* cubic BaTiO$_{3}$ (Pm$\bar{3}$m): GW (G0W0 from LDA) theoretical band gap 3.12 eV [experimental value: band gap 3.41 eV (thermal gap from high-temperature equilibrium conductivity (above 600 C), conductivity minimum vs PO2)]
* ZrTa$_{2}$MoSi$_{8}$ (C222): RPBE (remark: doubtful: it includes the strain energy of another functional's geometry) energy of formation -0.41 eV per atom
* Ba2LaO6Ru (C2/m, No. 12), at 5 GPa: WC theoretical band gap 0.17 eV
* SrSi$_{6}$N$_{8}$ (Imm2): PET-MAD-S 1.6 (machine-learned potential) volume 11.7 Å³ per atom [experimental value: volume 11.64 Å³/atom (diffraction)]
* NiCuAl (P3m1), under biaxial strain of +1.2% in the (10$\bar{1}$0) plane: EAM (force field) volume 13.3 Å³ per atom
* TiVO4 (P21/m), -4.5% biaxial strain in the (100) plane: PBE (remark: doubtful: the cell's symmetry or starting geometry may have kept it from a lower structure) volume 15.7 Å³ per atom
* WMoSi$_{4}$ (P2), under biaxial strain of -1.5% in the (001) plane: PBEsol energy relative to the unstrained cell 9.063 meV/atom, mean in-plane stress, positive in tension -7.269 GPa
* wurtzite InAs: PBE bulk modulus 50 GPa [experimental value: InAs (F-43m): bulk modulus 58 GPa]
* WVTe$_{4}$, ultrathin sheet, fixed WMoTe$_{4}$ cell: r2SCAN density of states within about 0.2 eV of the Fermi level 0.239 states/eV per atom, spin polarisation near the Fermi level -66.10 %, largest spin moment on one atom 1.220 μB
* IrCuAl$_{5}$ (Cm): SevenNet-l3i5 (machine-learned potential) lowest optical phonon at the zone centre (negative if imaginary) 93.84 cm⁻¹
* TaP$_{4}$ (P4/mmm): LAK density of states within about 0.4 eV of the Fermi level 0.351 states/eV per atom
* Ga$_{2}$AlAs$_{3}$ (Imm2): GLLB-SC mean electron mass 0.08 electron masses